According to HSE, TiPbO3 [P2_1/m] has a theoretical largest eigenvalue gap in the neighborhood of the Fermi level of 4.188 eV and a theoretical energy of the lowest unoccupied state relative to the highest occupied state of 4.188 eV.

According to HSE, a neutral Zn interstitial (Zn_i) in Zn8SSe7 [R3m] (48-atom supercell) has a theoretical largest eigenvalue gap in the neighborhood of the Fermi level of 1.473 eV and a theoretical energy of the lowest unoccupied state relative to the highest occupied state of 0.963 eV.

According to DD-PBE0, Fe at the Cd position (Fe_Cd) in chalcopyrite CdGeP2 (1 out of 8) has a theoretical largest eigenvalue gap in the neighborhood of the Fermi level of 0.955 eV, a theoretical energy of the lowest unoccupied state relative to the highest occupied state of 0.955 eV, a net spin magnetic moment per cell of 4 Bohr magnetons and a largest local spin magnetic moment μ_spin of 3.315 Bohr magnetons. Experimentally, undoped CdGeP2 (chalcopyrite, I-42d) has a band gap of 1.72 eV (298 K, direct).

According to HSE, Sn substituting for Sc (site 2 of 2) in YSc4AlN6 [Pmmm] (1 in 8) has a theoretical largest eigenvalue gap in the neighborhood of the Fermi level of 1.317 eV and a theoretical energy of the lowest unoccupied state relative to the highest occupied state of 0.000 eV.

According to HISS, S at the Te position (S_Te) in SbTeI [C2/m] (1 out of 12) has a theoretical largest eigenvalue gap in the neighborhood of the Fermi level of 1.442 eV and a theoretical energy of the lowest unoccupied state relative to the highest occupied state of 1.442 eV. Experimentally, undoped SbTeI (phase not stated) has an optical gap of 1.28 eV (in the basal plane, light polarised E perpendicular to c).

At the TASK level, Zn3MgS4 [P-43m] shows a theoretical largest eigenvalue gap in the neighborhood of the Fermi level of 4.117 eV and a theoretical energy of the lowest unoccupied state relative to the highest occupied state of 4.117 eV. Experimentally, Zn0.75Mg0.25S (alloy, P63mc) has a band gap of 3.95 eV (film, 300 K, optical transmission).

According to TASK, NbAg3S2Se2 [Cmm2] has a theoretical largest eigenvalue gap in the neighborhood of the Fermi level of 1.959 eV and a theoretical energy of the lowest unoccupied state relative to the highest occupied state of 1.959 eV.

At the r²SCAN level, PdFr2F4 [P4/mmm] shows a theoretical largest eigenvalue gap in the neighborhood of the Fermi level of 2.397 eV and a theoretical energy of the lowest unoccupied state relative to the highest occupied state of 2.397 eV.